First-principles data

Lu2ZrO3F4 in Aem2 was studied in hybrid DFT (HSE06), where its calculated E_gap equals 5.96 eV.

Within hybrid DFT (HSE06), orthorhombic AuPTe in P212121 is found to have a calculated E_gap of 0.96 eV.

rhombohedral SrZrN2 in R-3m was studied in HSEsol, where its calculated E_gap equals 1.05 eV.

orthorhombic TmCuS2 in Pnma was studied in hybrid DFT (HSE06) (remark: 4f levels left out), where its calculated E_gap equals 2.67 eV.

Within DFT (r2SCAN), monoclinic CoMn2FeO6(OH)2 in Pm is found to have a calculated E_gap of 0.61 eV.

Nd5AgSe8 in I-4 was studied in hybrid DFT (HSE06) (remark: 4f levels left out), where its calculated E_gap equals 2.14 eV.

Within DFT-PBE, tetragonal sodium iron arsenide in P4/nmm is found to have a calculated E_gap of 0.00 eV.

Within DFT (r2SCAN), trigonal SrFeIO6 in P312 is found to have a calculated E_gap of 1.57 eV.

hexagonal LuBiCl6 in P-6 was studied in hybrid DFT (HSE06), where its calculated E_gap equals 4.39 eV.

orthorhombic Li5MgSnBi in Pmm2 was studied in hybrid DFT (HSE06), where its calculated E_gap equals 0.00 eV.

Within r2SCANh, orthorhombic CaHf2O5 in Imm2 is found to have a calculated E_gap of 4.87 eV.

In experiments on I2 (orthorhombic), the band gap is 1.3 eV (approximate value). Within r2SCAN+D3, I in C2/m (no spin) is found to have a calculated E_gap of 0.00 eV.

hexagonal YAg2 in P6/mmm was studied in DFT (r2SCAN), where its calculated E_gap equals 0.00 eV.

Within an optimally tuned hybrid with spin-orbit coupling, orthorhombic Pt3S2Cl2 in Immm is found to have a calculated E_gap of 1.78 eV.

Experimentally, Sr2YNbO6 (P21/c) has a band gap of 3.9 eV (powder, diffuse reflectance). Within hybrid DFT (HSE06), tetragonal strontium yttrium niobate in I4mm is found to have a calculated E_gap of 4.49 eV.

Within hybrid DFT (HSE06), rhombohedral LiAgF2 in R-3m is found to have a calculated E_gap of 3.39 eV.